DFT results

rhombohedral CuCa2Si in R3m | r2SCAN+rVV10 | computed energy band gap 0.00 eV
Mg(V0.25Al0.75)2O4 in I41/amd, substitutionally disordered alloy | HSE | computed energy band gap 3.21 eV
Ni0.5Fe0.5Ta2O6 in P42/mnm, substitutionally disordered alloy | HSE | computed energy band gap 2.58 eV
Ni0.25Mg0.75O in Fm-3m, substitutionally disordered alloy | HSE | computed energy band gap 5.22 eV
Cu2Zn0.5Mg0.5SiSe4 in Pmn21, substitutionally disordered alloy | HSE | computed energy band gap 1.84 eV
B0.967Pd0.033N in P63/mmc, random alloy | HSE (remark: The cell didn't keep the structure that is given, since its atoms moved up to 1.3 Å from their sites, the atoms of one kind of site moved 0.32 Å together and it was strained by 11%, so its values are those of a distorted form) | computed energy band gap 2.04 eV
InScO3 in Ia-3, substitutionally disordered alloy | HSE | computed energy band gap 4.25 eV
La0.375Y0.625VO3 in P21/c, substitutionally disordered alloy | HSE | computed energy band gap 2.45 eV
CuGa(S0.25Se0.75)2 in I-42d, substitutionally disordered alloy | HSE | computed energy band gap 1.52 eV [experiment: undoped CuGaS0.5Se1.5 (alloy, I-42d): band gap = 1.87 eV (experimental value quoted from Samanta)]
tetragonal NiCoCaSi2 in I-4m2 | r²SCAN | computed energy band gap 0.00 eV
Pb0.733Sc0.267Se in Fm-3m, substitutionally disordered alloy | HSE (remark: The cell didn't keep the structure that is given, since its atoms moved up to 1.1 Å from their sites and it was strained by 9%, so its values are those of a distorted form) | computed energy band gap 0.75 eV
In2Se2.889O0.111 in P61, substitutionally disordered alloy | HSE | computed energy band gap 1.88 eV